{"formula": "MgCd2ZnSe4", "sg": "P-42m, no. 111", "xc": "GAM", "remark": "doubtful", "static dielectric constant ε_0": 11.1}
{"formula": "Li3N", "sg": "P6/mmm, no. 191", "case": "-2% biaxial strain in the (0001) plane", "xc": "AM05", "remark": "doubtful", "static dielectric constant ε_0": 10.6, "observed": "unstrained Li3N (P6/mmm): static permittivity = 6 (along c, infrared reflectivity)"}
{"formula": "zincblende AlAs", "sg": "F-43m, no. 216", "case": "-1% biaxial strain in the (001) plane", "xc": "DFT (PBEsol)", "static dielectric constant ε_0": 11.4, "observed": "unstrained AlAs (zincblende, F-43m): static permittivity = 10.1 (298 K)"}
{"formula": "alpha-quartz SiO2", "xc": "DFT (PBEsol)", "static dielectric constant ε_0": 4.7, "observed": "static permittivity = 4.68 (quartz, single crystal)"}
{"formula": "Ba2Si3O8", "sg": "P21, no. 4", "xc": "DFT (PBEsol)", "static dielectric constant ε_0": 9.2, "observed": "Ba2Si3O8 (P21/c): static permittivity = 8.2 (polycrystal, 98.6% dense, Hakki-Coleman resonator)"}
{"formula": "RbPbBi", "sg": "P63mc", "xc": "DFT (PBEsol)", "remark": "doubtful", "static dielectric constant ε_0": 20.9}
{"formula": "RbUO3Cl", "sg": "P21/m, no. 11", "case": "+3% uniaxial strain along [100]", "xc": "DFT (PBEsol)", "static dielectric constant ε_0": 10.9}
{"formula": "NiPbCl6", "sg": "R-3, no. 148", "xc": "DFT (PBEsol)", "remark": "doubtful", "static dielectric constant ε_0": 22.8}
{"formula": "Ca2NCl", "sg": "R-3m, no. 166", "case": "+3% shear strain between [1-100] and [11-20]", "xc": "DFT (PBEsol)", "static dielectric constant ε_0": 13.5}
{"formula": "Zn2SiO4 phase II", "case": "-3% uniaxial strain along [001]", "xc": "DFT (PBEsol)", "static dielectric constant ε_0": 9.5, "observed": "unstrained Zn2SiO4 (willemite, R-3): static permittivity = 6.6 (ceramic, at microwave frequency)"}
{"formula": "Cs2UO4", "sg": "Cmmm, no. 65", "xc": "r2SCAN meta-GGA", "static dielectric constant ε_0": 7.8}
{"formula": "BaLiSeF", "sg": "P4/nmm, no. 129", "xc": "DFT (PBEsol)", "static dielectric constant ε_0": 11.1}